Compound, Symmetry, Functional, Remark, Atomic volume [Å^3/atom], measured
hcp Sc, P63/mmc, HSE06+D3, -, 23.6, volume 24.97 Å³/atom (diffraction)
cubic CaTiO3, Pm-3m, PBE, -, 11.7, "CaTiO3 (Pnma): volume 11.17 Å³/atom (298 K, diffraction)"
ordoñezite (ZnSb2O6), -, BLYP, -, 12.2, volume 11.19 Å³/atom (diffraction)
brownmillerite Ca2Fe2O5, -, r2SCANh, -, 12.3, "volume 12.46 Å³/atom (300 K, diffraction)"
Tl2TeI6, P21/c, vdW-DF3-opt2, -, 39.7, volume 40.12 Å³/atom (diffraction)
rock-salt LaSe, -, revPBE, -, 29.0, volume 27.82 Å³/atom (diffraction)
hexagonal Ta4AlC3, "P6_3/mmc, hexagonal", PBE, -, 12.9, "volume 12.64 Å³/atom (293 K, diffraction)"
trigonal Ca(OH)2, "P-3m1, trigonal", HSE06, -, 11.2, volume 11.04 Å³/atom (diffraction)
Heusler Pd2HfAl, Fm-3m, PBE0, -, 16.3, -
PtHg, P4/mmm, AM05, -, 17.1, volume 16.88 Å³/atom (diffraction)
A15 V3Si, Pm-3n, r2SCAN+rVV10, -, 12.7, volume 13.24 Å³/atom (diffraction)
dolomite CaMg(CO3)2, -, optB86b-vdW, -, 10.7, volume 10.72 Å³/atom (diffraction)
γ-Ni2SiO4, -, HSEsol, -, 9.1, "volume 9.30 Å³/atom (293 K, diffraction)"
monoclinic LiN3, "C2/m, monoclinic", PBEsol, -, 10.6, -
monoclinic CuMnO2, -, r2SCAN+U, -, 11.6, volume 11.38 Å³/atom (diffraction)
hexagonal NbCo3, "P6_3mc, hexagonal", HSE06, -, 13.2, -
perovskite BaZrS3, Pnma, r2SCAN+D3, -, 24.8, -
magnesite (MgCO3), "R-3c, rhombohedral", "MACE-MPA-0 (a learned potential that was trained on PBE), at its own relaxed structure and not DFT's", -, 9.7, volume 9.32 Å³/atom (diffraction)
tetragonal Nb5Ga3, "I4/mcm, tetragonal", PBE, -, 17.0, volume 16.78 Å³/atom (diffraction)
monoclinic HfO2, P21/c, HSE06+D3, -, 11.3, volume 11.53 Å³/atom (diffraction)
C14 ScOs2, -, HSE06, -, 16.3, -
kalininite (ZnCr2S4), -, optB86b-vdW, -, 17.6, volume 17.72 Å³/atom (diffraction)
Ag8GeS6, Pna21, optB88-vdW, it relaxed far from the starting structure, 20.4, volume 19.99 Å³/atom (diffraction)
tetragonal Sm2Ti2O5S2, "I4/mmm, tetragonal", MS2, -, 15.2, volume 15.22 Å³/atom (diffraction)